Calculated properties

PBEsol run on HfFeCoGa (F-43m, no. 216), substitutional Zn on the Ga site (Zn_{Ga}), 1 out of 8 finished: substitution energy = 1.0 eV
revTPSS run on PbCdSeTe (R3m, no. 160), substitutional As on the Te site (As_{Te}), 1 out of 7 (remark: doubtful: it includes the strain energy of another functional's geometry) finished: substitution energy = 1.6 eV
v2-sregTM run on BeH2 (I-42d), neutral H vacancy, 48-atom cell finished: net spin moment of the cell = 0.998 μB, largest spin moment on one atom = 0.179 μB
r2SCAN run on MnFe₅Co₆ (Immm, no. 71), neutral B interstitial (Bᵢ), relative to the pure elements, supercell of 24 atoms finished: formation energy = 2.1 eV
HSE06 run on CePd₂In (P6₃/mmc, no. 194) finished: density of states within about 0.2 eV of the Fermi level = 1.083 states/eV per atom, spin polarisation near the Fermi level = 55.49 %, largest spin moment on one atom = 0.713 μB [expt.: ordered moment = 0.11 μB (for Ce, In NMR and NQR in the antiferromagnetic state)]
r2SCAN+rVV10 run on W₄Mo₄SeSTe₁₄ (P1, no. 1) finished: density = 8.327 g/cm³, mean distance to the nearest neighbour = 2.656 Å, lattice constant a = 7.008 Å, lattice constant b = 7.008 Å, lattice constant c = 14.57 Å, mean distance from Se to its 3 nearest neighbours = 2.565 Å
HSE06 run on Ni₂Zn₂Ge (P-3m1, no. 164), (10-10) slab, slab thickness = 10.2 Å (remark: doubtful: it includes the strain energy of another functional's geometry) finished: surface energy = 1.6 J/m²
PBEsol run on Cd₂Zn₂Se₃Te (Pm, no. 6) finished: shear modulus (Hill average) = 19.22 GPa, Young's modulus (Hill average) = 51.49 GPa, Poisson's ratio (Hill average) = 0.340